Simulation summary

Zr3Ag (Pm-3m), -1% biaxial strain in the (001) plane | DFT (r2SCAN) | cell volume per atom 21.1 A^3/atom; vs observed: unstrained Zr3Ag (P4/mmm): volume = 20.78 Å³/atom (diffraction)
ordered GeS0.25Se0.25Te0.5 (Pm, #6), under 1.5 GPa pressure | HSE06@PBE | calculated electronic band gap 0.52 eV
TiWCN (R3m) | SevenNet-0 (machine-learned potential) (remark: doubtful: it relaxed to a cell whose proportions differ from the given one's by over 8%) | ΔEf -0.73 eV per atom
ordered MgGe0.5Si0.5N2 (Pc, #7) | DFT (PBEsol) | ΔEf -0.97 eV per atom
YAl5N6 (R32) | LAK (remark: doubtful: it includes the strain energy of another functional's geometry) | ΔEf -1.39 eV per atom
beta-platinic oxide, under biaxial strain of -1.2% in the (001) plane | DFT (PBE) | longest center-to-vertex distance in the Pt coordination polyhedron 2.032 Å | perpendicular strain ε⊥ along the (001) normal 0.816 %
intermetallic Fe5CoPtNi (P4/mmm, #123), +1.6% strain along [010], no Poisson relaxation | DFT (PBE) | density of states N(E) averaged over approximately EF ± 0.2 eV 0.965 states/eV per atom | spin polarization ratio near the Fermi energy -54.12 % | maximum site-projected spin moment 2.674 Bohr magnetons
platinum nickel silicide (Pt3NiSi4) (Pmc2_1, #26) | DFT (PBE) | cell length a 3.557 Å | lattice parameter b 11.89 Å | unit-cell parameter c 5.526 Å | crystal density 10.75 g/cm3 | average distance from each atom to its closest neighbor 2.391 Å | shortest Ni–X distance (X in the first shell) 2.363 Å